Calculated properties

- Al4P3As [Amm2]: GGA-PBE electron band mass 0.32 m_0
- cubic rubidium titanium selenide (Rb4TiSe4) [P-43m], neutral titanium vacancy (V_Ti), 36-atom cell: GGA-PBE M_tot per cell 4 μ_B, maximum local spin moment 0.641 μ_B
- zinc-blende AlP [F-43m]: PBE0 calculated maximum gap around the Fermi energy 3.180 eV, calculated HOMO-LUMO energy gap ΔEHL 3.180 eV [measured: band gap 2.42 eV (zincblende, 300 K, indirect)]
- NiCu2 [Fm-3m], Mn substituting for Ni, 1 in 8: r²SCAN (remark: doubtful: the moment doesn't fit the electron count, so bands are partly filled on this k-mesh) M_tot per cell 3.959 μ_B, maximum local spin moment 3.886 μ_B
- tetragonal CoNi4Al5 intermetallic [P4/m]: MACE-MPA-0 (machine-learned potential) c44 119.4 GPa
- In7P5As2 [R3m]: GFN1-xTB (tight binding) c44 17.49 GPa, ν_VRH 0.350, estimated Vickers hardness (empirical correlation) 3.151 GPa
- wurtzite cadmium selenide [P6_3mc]: LDA formation enthalpy -0.54 eV atom⁻¹ [measured: formation enthalpy -136 kJ/mol (α (hexagonal), 298 K)]
- orthorhombic tantalum niobium carbide (Ta6NbC7) [Immm]: GGA-PBEsol N(E) within ~0.4 eV of EF 0.318 states/eV per atom
- tetragonal calcium copper fluoride (CaCuF4) [I4/mcm], neutral calcium on the copper site (Ca_Cu), 24-atom cell: GGA-PBE average outward displacement of the defect's nearest neighbors 0.206 Å, largest host-atom relaxation distance 0.208 Å
- tetragonal scandium gallium nitride (Sc2GaN3) [I4/mmm], (001) surface plane, 19.7 Å film: r²SCAN electron affinity (EA) 2.94 eV
- rhombohedral potassium indium sulfide (KInS2) [R-3m]: PBE0@PBE calculated smallest valence-to-conduction band gap at the same k-point 3.710 eV
- orthorhombic NiZnSn8 intermetallic [C222]: GGA-PBE bulk modulus B 50 GPa
- orthorhombic Ca2Sr2SiGe [Pmn2_1]: PW91 electron band mass 0.20 m_0
- orthorhombic TaW intermetallic [Cmm2], (010) surface plane, 4.6 Å film: PET-MAD-S 1.6 (machine-learned potential) γ_surf 2.96 J m⁻²
- HfSiC2 [P3m1], N substituting for C (next to 1 Hf and 3 Si), 1 in 18: GGA-PBEsol (remark: doubtful) substitutional energy -1.04 eV
- cattierite (cobalt disulfide): GGA-PBEsol N(E) within ~0.4 eV of EF 0.586 states/eV per atom, electron spin polarization in an energy window around EF 21.48 %, maximum local spin moment 0.684 μ_B [measured: ordered moment 0.9 μB (pyrite, for Co, 2 K)]